Computed values

compound & symmetry & system & functional & remark & result & expt. \\
\hline
monoclinic ordered Ga$_{0.5}$Al$_{1.5}$O$_3$ & Pm, #6 & - & GGA-PBEsol & - & lattice constant a 4.682 Å; lattice constant b 3.031 Å; lattice constant c 9.771 Å; density 2.954 g/cm³; mean distance to the nearest neighbour 1.735 Å; β of the conventional cell 90.27 ° & - \\
Zr2HfSnTe8 (zirconium hafnium tin telluride) & P2/m & - & GGA-PBE & - & density 6.192 g/cm³; mean distance to the nearest neighbour 2.903 Å; lattice constant b 8.124 Å; β of the conventional cell 90.06 °; mean distance from the Hf site to its 6 nearest neighbours 2.886 Å & - \\
tetragonal W$_2$MoTi$_3$Si$_3$ & I4mm, #107 & - & PET-MAD-S 1.6 (machine-learned potential) & - & elastic constant C44 59.25 GPa; Poisson's ratio (Hill average) 0.311; longitudinal speed of sound in a polycrystal 5.437 km/s; transverse speed of sound in a polycrystal 2.849 km/s; elastic Debye temperature 384.9 K & - \\
tetragonal RuO$_2$ (ruthenium dioxide) & I4$_1$/amd, #141 & - & r²SCAN & - & density 6.149 g/cm³; mean distance to the nearest neighbour 1.967 Å; lattice constant a 3.821 Å; lattice constant c 9.847 Å; shortest distance from Ru to another atom 1.967 Å & RuO2 (tetragonal, P42/mnm): density 6970 kg/m³ (298 K) \\
rhombohedral ordered Mg$_{0.5}$Zn$_{0.5}$Se & R$\bar{3}$m, #166 & -1% uniaxial strain along [0001] & GGA-PBE & doubtful & hole mass (harmonic mean over directions) 0.552 m_e & - \\
trigonal ZrSi$_5$C$_6$ & P3m1, #156 & - & GGA-PBEsol & - & hole mass (harmonic mean over directions) 0.274 m_e & - \\
monoclinic In$_4$GaAlP$_6$ & Cm, #8 & - & PET-OMAD-S (machine-learned potential) & - & shear modulus (Hill average) 33.94 GPa; Young's modulus (Hill average) 87.66 GPa & - \\
LaOBiS$_2$ & - & 2D sheet, +1% biaxial strain in its plane & r2SCAN+rVV10 & - & ionization potential 5.5 eV & - \\
AuCu3-type ScIn$_3$ & - & - & PET-OMat-S (machine-learned potential) & - & bulk modulus 54 GPa & - \\
tetragonal RuCoAl$_2$ & P4/mmm, #123 & -1% uniaxial strain along [110] & LDA & - & density of states within about 0.2 eV of the Fermi level 0.578 states/eV per atom; mean Fermi velocity 4.136 10⁵ m/s & - \\
In3GaN2As2 & P3m1 & - & MACE-MPA-0 (machine-learned potential) & - & elastic constant C44 26.81 GPa; Poisson's ratio (Hill average) 0.317; Vickers hardness (empirical estimate) 4.731 GPa; longitudinal speed of sound in a polycrystal 4.447 km/s; transverse speed of sound in a polycrystal 2.303 km/s; elastic Debye temperature 279.1 K & - \\
SiGe3O8 & C2 & -2.4% biaxial strain in the (010) plane & GGA-PBE & doubtful & hole mass (harmonic mean over directions) 2.799 m_e & - \\
BN & F-43m & at 1.5 GPa & GW (G₀W₀@PBE) & doubtful: the pseudopotential, basis or grid may have caused an error & calculated smallest direct gap 10.88 eV & BN (hexagonal (layered), P63/mmc): smallest direct gap 6.42 eV (film, 300 K, photocurrent excitation spectroscopy) \\
GaP (gallium phosphide) & - & - & GW (G₀W₀@PBE) & - & calculated smallest direct gap 2.803 eV & smallest direct gap 2.9 eV (sphalerite) \\
W (tungsten) & - & - & GGA-PBE & - & elastic constant C44 143.4 GPa; Poisson's ratio (Hill average) 0.290; longitudinal speed of sound in a polycrystal 5.161 km/s; transverse speed of sound in a polycrystal 2.806 km/s; elastic Debye temperature 368.6 K & C44 151 GPa (bcc, single crystal, 298 K), Poisson's ratio 0.28 (wire), longitudinal speed of sound 5410 m/s, transverse speed of sound 2870 m/s (bcc), Debye temperature 400 K (bcc) \\
cubic GaAs (gallium arsenide) & Pa$\bar{3}$, #205 & on the lattice of InAs & GGA-PBE & doubtful & Poisson's ratio (Hill average) 0.047; longitudinal speed of sound in a polycrystal 3.394 km/s & unstrained GaAs (F-43m): Poisson's ratio 0.24, longitudinal speed of sound 5.24 km/s \\
hcp rhodium & - & at 1.5 GPa & r²SCAN & without LO-TO splitting & highest zone-center phonon frequency 249 cm⁻¹ & - \\
monoclinic InGa$_5$N$_3$Sb$_3$ & Cm, #8 & - & PET-OMat-S (machine-learned potential) & - & formation energy 0.0 eV per atom & - \\
monoclinic CoPt$_2$NiSi$_4$ & Pm, #6 & - & r²SCAN & - & volume 13 Å³ per atom & - \\
rhombohedral NaPF$_6$ (sodium hexafluorophosphate) & R$\bar{3}$, #148 & - & GGA-PBEsol & - & density 2.643 g/cm³; mean distance to the nearest neighbour 1.713 Å; lattice constant c 13.68 Å; mean distance from the P site to its 6 nearest neighbours 1.628 Å & NaPF6 (cubic, Fm-3m): density 2.505 g/cm³ \\
orthorhombic IrNiSi$_2$ & Pmn2$_1$, #31 & -3% biaxial strain in the (001) plane & PET-OMAD-S (machine-learned potential) & - & energy relative to the unstrained cell 25.17 meV/atom; mean in-plane stress, positive in tension -10.55 GPa & - \\
trigonal ordered In$_{0.25}$Ga$_{0.75}$Te$_{0.125}$Se$_{0.875}$ & P3m1, #156 & - & HSE06@PBE & - & calculated smallest direct gap 1.013 eV & - \\
monoclinic Sn$_5$CdO$_6$ & Cm, #8 & - & PBE+D3(BJ) & doubtful & hole mass (harmonic mean over directions) 1.425 m_e & - \\
Sc2YAlO6 & R3 & - & MACE-MPA-0 (machine-learned potential) & - & volume 12 Å³ per atom & - \\
orthorhombic ordered WGe$_{0.5}$Si$_{0.5}$O$_4$ & Pmmm, #47 & +6.75% shear strain between [001] and [100] & rev-vdW-DF2 & - & density of states within about 0.4 eV of the Fermi level 0.322 states/eV per atom; energy relative to the unstrained cell 19.40 meV/atom; shear stress 9.049 GPa & - \\
SrAl2ZrO6 & R32 & - & SevenNet-l3i5 (machine-learned potential) & - & volume 10 Å³ per atom & - \\
trigonal In$_2$Ga$_3$YN$_6$ & P3m1, #156 & +1.5% biaxial strain in the (0001) plane & HSE06@PBE & - & calculated smallest direct gap 1.535 eV & - \\
PbCa3O4 & C2/m & - & revTPSS & doubtful: it includes the strain energy of another functional's geometry & formation energy -2.5 eV per atom & - \\
tetragonal ordered SrZr$_{0.5}$Ti$_{0.5}$O$_3$ & P4/mmm, #123 & - & GGA-PBEsol & doubtful & mean electron effective mass 0.65 electron masses & - \\
orthorhombic ordered W$_{0.5}$Mo$_{0.5}$Se$_2$ & Pmmn, #59 & -0.5% uniaxial strain along [010] & MACE-MPA-0+D3(BJ) (machine-learned potential) & - & energy relative to the unstrained cell 0.124 meV/atom; uniaxial stress, positive in tension -0.384 GPa & - \\
CsInI2 (cesium indium iodide) & P-3m1 & - & r²SCAN & - & volume 50 Å³ per atom & - \\
monoclinic Li$_6$SiMoO$_8$ & Pm, #6 & - & GGA-PBE & doubtful & mean electron effective mass 6.51 electron masses & - \\